Simulation summary

In2GaAlSb4 (R3m)
functional: DFT (PBEsol)
mass per unit volume: 5.314 g/cm3
average nearest-neighbour interatomic distance: 2.712 Å
a: 4.479 Å
c: 43.88 Å
mean Sb-site bond distance (CN = 4): 2.744 Å

SnSiGe$_{2}$ (No. 122), -1.5% equibiaxial strain in (001)
functional: DFT (PBE)
harmonic average of the effective mass of holes over crystal directions: 0.082 m₀

TaBSn2 (P3m1)
functional: DFT (PBEsol)
V/N: 20.3 Å^3/atom

CSi$_{3}$ (No. 160)
functional: DFT (PBEsol)
mass per unit volume: 2.798 g/cm3
average nearest-neighbour interatomic distance: 2.014 Å
a: 3.327 Å
c: 17.88 Å
mean C-site bond distance (CN = 4): 1.974 Å

Al$_{7}$NiPt$_{2}$Ru$_{4}$ (No. 99), uniaxial strain ∥ [110]: -2.4%
functional: MACE-MPA-0 (machine-learned potential)
strain energy: 6.405 meV per atom
uniaxial stress (tension positive): -6.252 GPa

AgLuOS (No. 119)
functional: SevenNet-0 (machine-learned potential)
minimum optical phonon frequency ω$_{min}$ at the Γ point (imaginary modes negative): -223.3 cm^-1

Al5PAs4 (Cm)
functional: GFN1-xTB (tight binding)
remark: without LO-TO splitting
ω$_{max}$(Γ): 406 cm^-1

NaCl-type hafnium carbide, uniaxial strain ∥ [001]: -1%
functional: PET-MAD-S 1.6 (machine-learned potential)
strain energy: 1.825 meV per atom
uniaxial stress (tension positive): -4.829 GPa

aluminum nitride
functional: DFT (PBE)
remark: without LO-TO splitting
ω$_{max}$(Γ): 705 cm^-1
measured: AlN (F-43m): highest zone-centre phonon 646 cm⁻¹ (film, infrared spectroscopic ellipsometry)

AlBiO$_{3}$ (No. 167)
functional: DFT (r2SCAN)
mass per unit volume: 8.772 g/cm3
average nearest-neighbour interatomic distance: 2.004 Å
a: 5.361 Å
c: 12.96 Å
mean Bi-site bond distance (CN = 3): 2.372 Å
measured: AlBiO3 (perovskite, R3c): density 8.201 g/cm³ (from unit-cell volume)

TaVO5 (Pmn21)
functional: PET-MAD-S 1.6 (machine-learned potential)
V/N: 13.0 Å^3/atom
measured: TaVO5 (Pnma): volume 16.19 Å³/atom (diffraction)

Ga$_{2}$InScO$_{6}$ (No. 146), +3% biaxial (0001) strain at constant perpendicular cell length
functional: MACE-MPA-0+D3(BJ) (machine-learned potential)
strain energy: 26.05 meV per atom
half-trace of the in-plane stress tensor (compression negative): 11.80 GPa

Sc3TaO7 (C2221)
functional: DFT (PBEsol)
V/N: 11.6 Å^3/atom

phosphorus triiodide (No. 148), under 4 GPa
functional: GLLB-SC
electron band mass: 0.39 m₀

Al$_{3}$As$_{2}$Sb (No. 156), +0.5% equibiaxial strain in (10$\bar{1}$0)
functional: PBEsol+D3(BJ)
electron band mass: 0.09 m₀

indium(I) iodide, 2D form
functional: PW91
CBM depth below vacuum: 2.80 eV

Ta$_{2}$SnMnO$_{8}$ (No. 12), alternating spin-up and spin-down (001) planes
functional: DFT (PBEsol)
magnetization M: 0.00 μB per atom

TiSi$_{2}$GeO$_{8}$ (No. 2)
functional: PBE0
computed E$_{g}$: 4.27 eV

MnHgTe$_{2}$ (No. 115)
functional: DFT (PBE)
remark: not the ground state
V/N: 34.1 Å^3/atom

hcp technetium
functional: SCAN
D(E) averaged from about 0.2 eV below to about 0.2 eV above E$_{F}$: 0.955 states/eV per atom
mean Fermi speed: 5.442 10⁵ m/s

ZrHfSe$_{4}$ (No. 12)
functional: PBE+D3(BJ)
minimum distance from Hf to its nearest neighbors: 2.667 Å
largest Hf–ligand distance in the first coordination shell: 2.671 Å

AlBNSb (Pmm2), at 1.5 GPa
functional: DFT-LDA
D(E) averaged from about 0.2 eV below to about 0.2 eV above E$_{F}$: 0.238 states/eV per atom

SrCo2Ge2 (I4/mmm)
functional: optB88-vdW
computed E$_{g}$: 0.00 eV

NbHf$_{3}$O$_{8}$ (No. 38)
functional: DFT-LDA
remark: doubtful: it includes the strain energy of another functional's geometry
formation enthalpy: -3.60 eV per atom

CuCoGeSi (No. 6)
functional: DFT (r2SCAN)
D(E) averaged from about 0.2 eV below to about 0.2 eV above E$_{F}$: 0.323 states/eV per atom

tetragonal TlInTe2 (I4/mcm)
functional: DFT (PBE)
a: 8.713 Å
c: 7.315 Å
mass per unit volume: 6.870 g/cm3
average nearest-neighbour interatomic distance: 3.060 Å
minimum distance from Te to its nearest neighbors: 2.861 Å
largest Te–ligand distance in the first coordination shell: 2.861 Å
measured: a = 8.494 Å

HZO (No. 14)
functional: MACE-MPA-0+D3(BJ) (machine-learned potential)
V/N: 12.9 Å^3/atom

MoCoSi4 (R-3m), at 10 GPa
functional: DFT (PBEsol)
computed E$_{g}$: 0.00 eV

GeSc$_{2}$Te$_{4}$ (No. 119)
functional: MACE-MPA-0 (machine-learned potential)
formation enthalpy: -0.83 eV per atom

delafossite copper indium oxide (No. 166)
functional: SevenNet-0 (machine-learned potential)
remark: without LO-TO splitting
ω$_{max}$(Γ): 643 cm^-1
measured: highest zone-centre phonon 678 cm⁻¹ (3-layer polytype, powder, Raman)

Y$_{2}$CH$_{2}$ (No. 119)
functional: DFT (PBEsol)
remark: doubtful: the cell is unstable against strain in DFT
elastic stiffness c11: 84.49 GPa
elastic stiffness c12: 20.49 GPa
elastic stiffness c13: 35.47 GPa
elastic stiffness c33: 96.08 GPa
elastic stiffness c44: -32.65 GPa

PbSb2O6-type CaSb2O6 (P-31m), +1.6% biaxial strain in the (10-10) plane
functional: DFT (PBEsol)
harmonic average of the effective mass of holes over crystal directions: 3.409 m₀
strain energy: 3.494 meV per atom
half-trace of the in-plane stress tensor (compression negative): 2.645 GPa